Calculated properties

CsIO3 [R3m] / r2SCAN0 / energy of formation: -0.94 eV per atom [measured: CsIO3 (phase not stated): formation enthalpy = -526.3 kJ/mol (298 K)]
AgBiP2S6 [P-1] / DFT-HSE06 (remark: it relaxed far from the starting structure) / energy of formation: -0.32 eV per atom
pyrochlore Yb2Ti2O7 / HSEsol / energy of formation: -3.45 eV per atom
B20 MnSi [P213] / DFT-r2SCAN / energy of formation: -0.33 eV per atom [measured: formation enthalpy = -14.48 kcal/mol (298 K)]
LaRu4Sb12 (lanthanum ruthenium antimonide) [Im-3] / RPBE / energy of formation: -0.33 eV per atom
Cr5Ge3 (chromium germanide) [I4/mcm] / r2SCAN+D3 / energy of formation: -0.03 eV per atom
NaSc(SeO3)2 [Pnma] / revPBE / energy of formation: -1.59 eV per atom
GdRh2 [Fd-3m] / vdW-DF-cx / energy of formation: -0.72 eV per atom [measured: formation enthalpy = -196.2 kJ/mol, or -0.6778 eV/atom (powder, direct synthesis calorimetry)]
fluorapatite (Ca5(PO4)3F) / optB88-vdW / energy of formation: -3.23 eV per atom [measured: formation enthalpy = -13744 kJ/mol for Ca10(PO4)6F2 (fluoroapatite, single crystal, 298 K)]
NaBO2 [R-3c] / r2SCAN+D4 / energy of formation: -2.45 eV per atom [measured: formation enthalpy = -977 kJ/mol (298.15 K)]
chalcopyrite ZnSiAs2 [I-42d] / DFT (LDA) / energy of formation: -0.18 eV per atom [measured: formation enthalpy = -92.9 kJ/mol, or -0.241 eV/atom]
spinel Ni3S4 / rev-vdW-DF2 / energy of formation: -0.46 eV per atom [measured: formation enthalpy = -301.2 kJ/mol (298 K)]